TaSe2 (Fd-3m); r2SCAN meta-GGA; volume: 22.4 Å^3/atom; vs experiment: TaSe2 (P63/mmc): volume = 21.67 Å³/atom (diffraction)
PdAuTe4 (P2/m); r2SCAN+rVV10; volume: 25.9 Å^3/atom
Li3Au3GeBi2 (Imm2); r2SCAN meta-GGA; volume: 21.2 Å^3/atom
CsInSbBr7 (Cm); r2SCAN+rVV10; volume: 36.1 Å^3/atom
CsPbF3 (R3c); rev-vdW-DF2; volume: 22.3 Å^3/atom; vs experiment: volume = 21.84 Å³/atom (diffraction)
BaMgPBr (P3m1); r2SCAN+rVV10; volume: 30.8 Å^3/atom
K2ZnH4 (Pnma); rev-vdW-DF2; volume: 16.0 Å^3/atom
NaZrS2 (R-3m); r2SCAN meta-GGA; volume: 19.8 Å^3/atom
TlI3 (R-3m); r2SCAN+rVV10; volume: 47.7 Å^3/atom
Li3ScP2 (P-3m1); r2SCAN meta-GGA; volume: 14.7 Å^3/atom
HfCuSi2 (P4/nmm); r2SCAN+rVV10; volume: 14.9 Å^3/atom
dhcp FeH (P63/mmc); r2SCAN meta-GGA; volume: 6.8 Å^3/atom
TlZnMoO4(OH) (P21); r2SCAN+rVV10; volume: 14.5 Å^3/atom
CsWAsO6 (P3); r2SCAN meta-GGA; volume: 16.7 Å^3/atom
ThAl3 (P63/mmc); r2SCAN+rVV10; volume: 21.1 Å^3/atom
MgOsB4 (Cmmm); r2SCAN meta-GGA; volume: 9.5 Å^3/atom
BaSiP2 (I-42d); r2SCAN+rVV10; volume: 24.4 Å^3/atom
TaNbO5 (Pmn21); PBE+D3; volume: 14.0 Å^3/atom
Cs2MoO2F4 (Imm2); r2SCAN meta-GGA; volume: 21.2 Å^3/atom
TlSn2SbS4 (Cm); r2SCAN meta-GGA; volume: 27.2 Å^3/atom
YFeSi2 (P21/m), no spin; r2SCAN meta-GGA; volume: 16.1 Å^3/atom
CsH2PO4 (Fdd2); r2SCAN+rVV10; volume: 14.4 Å^3/atom; vs experiment: CsH2PO4 (P21/m): volume = 14.67 Å³/atom (diffraction)
CsAgMgTe2 (P21/c); r2SCAN+rVV10; volume: 32.8 Å^3/atom
Li2GeTeO6 (R3); r2SCAN meta-GGA; volume: 10.4 Å^3/atom
CsFeO2 (I-42d); r2SCAN meta-GGA; volume: 18.4 Å^3/atom
Na5LuW4O16 (C2/m); DFT-LDA; volume: 13.7 Å^3/atom; vs experiment: Na5LuW4O16 (I41/a): volume = 14.06 Å³/atom (diffraction)
Cs2Ag2Cd (Immm); r2SCAN meta-GGA; volume: 36.4 Å^3/atom
GaAlHfS5 (P-3m1); r2SCAN+rVV10; volume: 20.9 Å^3/atom
LiSr3TaO6 (R-3c); HSE06 hybrid DFT; volume: 14.1 Å^3/atom
Tl2CuIn3S6 (R3m); r2SCAN meta-GGA; volume: 22.7 Å^3/atom
PdPb2 (Pa-3); DFT (PBE); volume: 26.8 Å^3/atom; vs experiment: PdPb2 (I4/mcm): volume = 22.95 Å³/atom (diffraction)
Na4Al3Si3O12(NO3) (Ccc2); r2SCAN meta-GGA; volume: 13.8 Å^3/atom